HfZrVRe3 (P63mc, #186) by TPSS (remark: doubtful: it includes the strain energy of another functional's geometry) → mixing energy relative to Hf2VRe3 and Zr2VRe3 in the P63/mmc structure 0.204 meV atom⁻¹
Hf3CN2 (P-3m1, #164) by DFT-LDA → unit-cell parameter a 3.189 Å, unit-cell parameter c 7.789 Å
FeNiB (010) surface (Ima2, #46), 5.0 Å thick layer by r2SCAN meta-GGA → electronic density of states near the Fermi level (within about 0.2 eV) 0.559 states/eV per atom, near-E_F spin polarization -51.28 %, maximum site-projected spin moment 2.756 μ_B
InAl2 (10-10) surface (P-3m1, #164), 8.0 Å thick layer by PBE+D3(BJ) (remark: doubtful: it includes the strain energy of another functional's geometry) → E_surf 0.77 J m⁻²
TaGe2 (P6222) by PET-OMAD-S (machine-learned potential) → E_form -0.32 eV/atom
MnP-type ZrTe (001) surface, 14.1 Å thick layer by GGA-PBEsol → work function 3.84 eV
Al4P2AsSb (P1, #1), neutral aluminum self-interstitial (Al_i), 32-atom cell, μ_i = μ_i(pure element) by GGA-PBE → energy of formation 2.75 eV
rock-salt CsF (110) surface (Fm-3m, #225), 12.6 Å thick layer by HSE06@PBE → computed minimum direct energy gap 6.199 eV
stishovite (SiO2) (P42/mnm), (100) surface, 4.2 Å film by HSE06@PBE → computed energy gap 6.63 eV; vs lab value: bulk SiO2 (P42/mnm): optical gap 8.75 eV (single crystal, 290 K, optical absorption threshold)
cristobalite-like GeSe2 (I-42d) by GGA-PBEsol → E_form -0.22 eV/atom; vs lab value: GeSe2 (phase not stated): formation enthalpy -0.32198 eV/atom (298.15 K)
Ta2NbGe3Si3 (001) surface (C2, #5), 6.7 Å thick layer by DFT-LDA → work function 4.55 eV
MgGaN (P4/nmm), (100) surface, 7.9 Å film by GGA-PBE → work function 3.65 eV
FeCoB2 (Pmn21, #31) by PET-OMat-S (machine-learned potential) → incompressibility 276 GPa
WC-type NbN (P-6m2), (11-20) surface, 8.9 Å film by GGA-PBE → E_surf 2.85 J m⁻²
CdCl2 (R-3m, #166) by r2SCAN meta-GGA (remark: doubtful) → harmonic mean of the directional hole effective masses 1.274 m_0
BiSb3Se6 (Cm) by rev-vdW-DF2 → unit-cell parameter a 7.082 Å, cell parameter along the b axis 4.090 Å, unit-cell parameter c 19.18 Å